Calculated properties

RbBaCaTeO5F (P4/nmm) | HSE | theoretical E$_g$ (direct): 4.38 eV | theoretical SOC-corrected band gap: 4.38 eV
Cl$_9$In$_7$ (#205) | HSE | theoretical E$_g$ (direct): 2.71 eV
GaIn$_3$O$_6$ (#148) | HSE | theoretical E$_g$ (direct): 3.12 eV | theoretical SOC-corrected band gap: 3.03 eV | D$_{calc}$: 6.97 g/cm³ | signed distance to the hull of all other phases (positive above): 26 meV atom⁻¹
C$_{12}$N$_4$Si$_{15}$ (#217) | HSE | theoretical E$_g$ (direct): 2.83 eV
Na$_2$O$_4$PRb (#121) | HSE | theoretical E$_g$ (direct): 6.10 eV
Na$_2$NbO$_6$Sb (#146) | HSE | theoretical E$_g$ (direct): 4.52 eV
LiO$_3$Pa (#167) | HSE | theoretical E$_g$ (direct): 5.27 eV
MnAsO4 (P21/c) | HSE | theoretical E$_g$ (direct): 3.11 eV
InGaTe2 (Pbca) | HSE | theoretical E$_g$ (direct): 1.30 eV | theoretical SOC-corrected band gap: 1.18 eV
BeCu$_2$SiTe$_4$ (#31) | HSE | theoretical E$_g$ (direct): 1.23 eV | theoretical SOC-corrected band gap: 0.80 eV | D$_{calc}$: 5.55 g/cm³ | signed distance to the hull of all other phases (positive above): 8 meV atom⁻¹
BaCuSe$_3$Y (#62) | HSE | theoretical E$_g$ (direct): 1.62 eV
Rb3Ac2AuS4 (P21/m) | HSE | theoretical E$_g$ (direct): 1.45 eV | theoretical SOC-corrected band gap: 1.39 eV
Cd$_3$O$_4$Zn (#31) | HSE | theoretical E$_g$ (direct): 1.30 eV | theoretical SOC-corrected band gap: 1.29 eV [lab value: Cd3O4Zn (alloy, Fm-3m): optical gap = 2.8 eV]
Li3VO4 (Pnma) | r²SCAN+U | theoretical E$_g$ (direct): 4.38 eV [lab value: Li3VO4 (Pmn21): optical gap = 3.87 eV (single crystal, UV-visible transmission edge)]
AuBa$_2$I$_3$ (#11) | HSE | theoretical E$_g$ (direct): 2.01 eV | theoretical SOC-corrected band gap: 1.97 eV
As$_2$Cd$_2$Sr (#62) | r²SCAN+rVV10 | theoretical E$_g$ (direct): 0.44 eV